DFT results

When strontianite (SrCO3) (space group Pnma) is calculated with GGA-PBE, the lattice constant a is 6.148 Å, the lattice parameter b is 5.154 Å and the unit-cell edge length c is 8.480 Å. Experiment gives it a = 6.02, b = 5.093, c = 8.376 Å (diffraction, on the paper's own axes).

We ran vdW-DF3-opt2 on β-PbO2 (space group P4_2/mnm) and found that its lattice constant a is 5.024 Å and its unit-cell edge length c is 3.446 Å. As measured, it has a = 4.931, c = 3.367 Å (plattnerite).

We ran r2SCAN+rVV10 on AgAlTe2 (space group I-42d) and found that its lattice constant a is 6.344 Å and its unit-cell edge length c is 12.019 Å. Measurements on AgAlTe2 (I-42d) find a = 6.29, c = 11.83 Å (chalcopyrite).

When Tl6SI4 (space group P4/mnc) is calculated with revPBE+D3, the lattice constant a is 9.185 Å and the unit-cell edge length c is 9.654 Å. Experiment gives Tl6SI4 (P4/mnc) a = 9.176, c = 9.588 Å (293 K, diffraction).

When cyanospinel K2Cd(CN)4 is calculated with optB86b-vdW, the lattice constant a is 12.813 Å. In the lab, it shows a = 12.87 Å (H1_1 (spinel type), diffraction).

When 1:2 ordered perovskite Ba3MgTa2O9 is calculated with B3LYP, the lattice constant a is 5.831 Å and the unit-cell edge length c is 7.166 Å. Experiment gives it a = 5.782, c = 7.067 Å (trigonal).

We ran SCAN on BiVO2(SeO3)2 (space group P2_1/c) and found that its lattice constant a is 6.814 Å, its lattice parameter b is 7.118 Å, its unit-cell edge length c is 27.232 Å and its angle β between lattice vectors a and c is 90.30 °.

When CsCl-type TiOs is calculated with r²SCAN, the lattice constant a is 3.081 Å. In the lab, it shows a = 3.07 Å (CsCl type).

When L12 Mn3Ir is calculated with revTPSS, the lattice constant a is 3.650 Å. In the lab, it shows a = 3.77 Å.

We ran rVV10 on CaC2-type KO2 and found that its lattice constant a is 3.859 Å and its unit-cell edge length c is 6.633 Å. As measured, KO2 (I4/mmm) has a = 4.04, c = 6.704 Å (C11a type, tetragonal).

When Na2SrGeS4 (space group R3c) is calculated with SCAN, the lattice constant a is 23.522 Å and the unit-cell edge length c is 6.915 Å. In the lab, it shows a = 23.543, c = 6.946 Å (296 K, diffraction).

We ran GGA-PBEsol on hcp Gd and found that its lattice constant a is 3.539 Å and its unit-cell edge length c is 5.651 Å. In the lab, it shows a = 3.63 Å (hexagonal).

When SbAs (space group R3m) is calculated with rVV10, the lattice constant a is 4.141 Å and the unit-cell edge length c is 11.322 Å. Measurements on SbAs (R3m) find a = 4.066, c = 10.889 Å (single crystal, 295 K, single-crystal X-ray diffraction).

When tetragonal ZnF2 is calculated with BEEF-vdW, the lattice constant a is 4.832 Å and the unit-cell edge length c is 3.197 Å. In the lab, it shows a = 4.703, c = 3.133 Å (tetragonal).

When α-BaZn2As2 is calculated with PBE0, the lattice constant a is 10.068 Å, the lattice parameter b is 4.258 Å and the unit-cell edge length c is 10.897 Å. Experiment gives it a = 10.01, b = 4.246, c = 10.91 Å (diffraction, on the paper's own axes).

We ran PBE+D3 on Be (space group P6_3/mmc) and found that its lattice constant a is 2.216 Å and its unit-cell edge length c is 3.495 Å. Experimentally, it has a = 2.286, c = 3.584 Å (hcp).